Computed values

GGA-PBEsol predicts that GdO2 [Fm-3m] has a net moment of 2.00 μB per atom.
DFT-LDA predicts that monoclinic CoPtBr6 [C2/m] (spins ferromagnetic) has a net moment of 0.38 μB per atom.
GGA-PBEsol gives cubic Ru6CoCu [Pm-3] (on the lattice of Ru6CoAg) (remark: doubtful) a net moment of 0.17 μB per atom.
DFT-LDA gives trigonal MoVTe4 [P-3m1] a net moment of 0.10 μB per atom.
GGA-PBEsol gives hexagonal FeGe [P6/mmm] (+1.5% uniaxial strain along [0001]) a net moment of 0.65 μB per atom. Measurements on unstrained FeGe (cubic B20, P213) find a saturation moment per atom of 0.5 μB.
PBEsol+SOC predicts that orthorhombic ZnFeO2 [Pmmm] has a net moment of 0.00 μB per atom.
LAK predicts that tetragonal Co4Rh [I4/m] has a net moment of 1.73 μB per atom.
r²SCAN predicts that monoclinic K2CaMn2Te4 [Cm] has a net moment of 0.00 μB per atom.